Calculated properties

Q: What does DFT (PBE) give for GeHf2N4 in I-42d?
A: The Debye temperature from elastic constants is 394.8 K.

Task: estimate the PET-OMAD-S (machine-learned potential) result for KSrBr3 in P4/mbm.
Answer: volume 37.5 Å3/atom

Q: What does PBE+D3(BJ) give for chromium trioxide in Ama2 (under biaxial strain of +1.6% in the (010) plane)?
A: The volume is 14.8 Å3/atom.
Experiment gives unstrained CrO3 (Ama2) a volume of 14.71 Å³/atom (diffraction).

Q: What does DFT (PBE) give for Fe2WMoO8 in P2?
A: The formation enthalpy is -1.73 eV atom⁻¹.

Task: estimate the DFT (PBEsol) result for Co3Ni in P2/m.
Answer: total magnetic moment per atom 1.37 μB per atom

Task: estimate the RPBE result for cubic strontium zirconate in Pm-3m.
Answer: volume 14.9 Å3/atom
Experiment gives SrZrO3 (Pnma) a volume of 13.79 Å³/atom (diffraction).

Q: What does DFT (LDA) give for GeSc3SbS7 in P3m1?
A: The CBM effective mass is 1.10 m₀.

Q: What does DFT (PBEsol) give for alpha-tungsten trioxide in P4/ncc (-1.5% uniaxial deformation along [110]) (remark: doubtful)?
A: The CBM effective mass is 0.27 m₀.
In experiments on unstrained WO3 (P21/c), the electron mass is 0.9 m_e (298 K, approximate value).

Task: estimate the EAM (force field) result for WNi2Al in Fm-3m (pressurized to 16 GPa).
Answer: volume 12.6 Å3/atom

Task: estimate the r²SCAN+D3(BJ) result for AlBN2 in Pmm2.
Answer: lattice parameter a 2.751 angstrom, b 6.814 angstrom, length of lattice vector c 9.928 angstrom, mass density 2.349 g/cc and average nearest-neighbor distance 1.543 angstrom

Task: estimate the DFT (PBEsol) result for ordered Sc0.5Al0.5N in C2/m.
Answer: Al-site bond length averaged over the 6 nearest neighbours 2.121 angstrom

Q: What does EAM (force field) give for CoPtCu2 in P2/m?
A: The lowest optical phonon frequency at Γ (imaginary shown as negative) is 83.75 1/cm.

Task: estimate the DFT (LDA) result for Be2YN2Cl in P-6m2 (+0.8% biaxial strain in the (0001) plane) (remark: doubtful).
Answer: hole effective mass m_h* harmonically averaged over directions 1.256 m₀

Task: estimate the DFT (PBEsol) result for ordered Na0.5Li0.5MnO2 in P2 (uniaxial [001] strain of -3%, laterally clamped).
Answer: hole effective mass m_h* harmonically averaged over directions 0.915 m₀, highest spin moment of any atom 2.966 μB, strain-induced change in total energy 6.317 meV atom⁻¹ and uniaxial stress σ (positive in tension) -6.999 GPa

Q: What does DFT (PBEsol) give for ordered In0.75Ga0.25P in R3m?
A: The volume is 24.1 Å3/atom.

Task: estimate the DFT (PBEsol) result for ordered Ga0.5Al0.5N in Pm (under biaxial strain of +1.2% in the (010) plane) (remark: doubtful).
Answer: hole effective mass m_h* harmonically averaged over directions 0.635 m₀